When rock-salt SnTe in Fm-3m is calculated with HSE06+D3, the aggregate shear modulus is 37.1 GPa, the isotropic Young's modulus is 89.6 GPa, the isotropic Poisson's ratio is 0.208, the elastic stiffness coefficient c11 is 160 GPa, the elastic stiffness coefficient c12 is -3.2 GPa and the elastic stiffness coefficient c13 is -3.2 GPa. In the lab, SnTe (Fm-3m) shows a shear modulus of 20.8 GPa (isotropic average of measured elastic constants), a Young's modulus of 51.2 GPa (ultrasonic pulse echo), a Poisson's ratio of 0.267 (isotropic average of measured elastic constants), a C11 of 112.5 GPa (298 K) and a C12 of 2.1 GPa (cubic, 293 K). We ran vdW-DF-cx on filled skutterudite PrFe4P12 (remark: 4f moments left out) and found that its net spin moment is 0.00 μ_B/atom. When rock-salt GeTe is calculated with RPBE, the electronic part of the relative permittivity (εel) is 69.1. As measured, GeTe (R3m) has an electronic permittivity of 36 (295 K). When B1 MgS is calculated with OFR2, the zone-center transverse-optic mode frequency ωTO is 249 1/cm. As measured, MgS (Fm-3m) has a zone-centre TO phonon of 237 cm⁻¹ (NaCl type). When Ni2VGa in Fm-3m is calculated with r2SCAN+D4, the local spin moment on Ni is 0.00 Bohr magnetons and the local spin moment on V is 0.00 Bohr magnetons. We ran RPBE on CuFeS2 in I-42d and found that its longitudinal elastic wave velocity is 4.92 km s⁻¹, its shear-wave speed is 2.41 km s⁻¹ and its Debye temperature is 302 K. Experiment gives it a longitudinal speed of sound of 4.72 km/s (tetragonal chalcopyrite, ceramic, 300 K, ultrasonic 5 MHz transducer), a transverse speed of sound of 2.536 km/s (tetragonal chalcopyrite, ceramic, 300 K, ultrasonic 5 MHz transducer) and a Debye temperature of 319 K (tetragonal chalcopyrite, ceramic, 300 K, from elastic constants, derived from ultrasonic sound velocities). When chalcopyrite CuInS2 in I-42d is calculated with PBE+D3, the E_form is -0.49 eV/atom. In experiments on it, the formation enthalpy is -221.7 kJ/mol. We ran r2SCAN+D4 on Rb2CO3 in P21/c and found that its calculated band gap is 4.27 eV. We ran r2SCANh on TaMn2 in P63/mmc and found that its local spin moment on Ta is 0.07 Bohr magnetons and its local spin moment on Mn is 3.56 Bohr magnetons. When IrSb3 in Im-3 is calculated with PBE0, the E_form is -0.53 eV/atom. In experiments on it, the formation enthalpy is -182 kJ/mol (powder, high-temperature direct synthesis calorimetry). When L21 Ni2ZrSn is calculated with vdW-DF2, the longitudinal elastic wave velocity is 4.54 km s⁻¹, the shear-wave speed is 2.07 km s⁻¹ and the Debye temperature is 267 K. As measured, it has a Debye temperature of 318 K (Heusler). When AsSeI in P21/c is calculated with optB86b-vdW (remark: it relaxed far from the starting structure), the a is 8.777 Å, the unit cell dimension b is 3.917 Å, the unit cell dimension c is 13.163 Å and the lattice parameter β is 130.05 deg.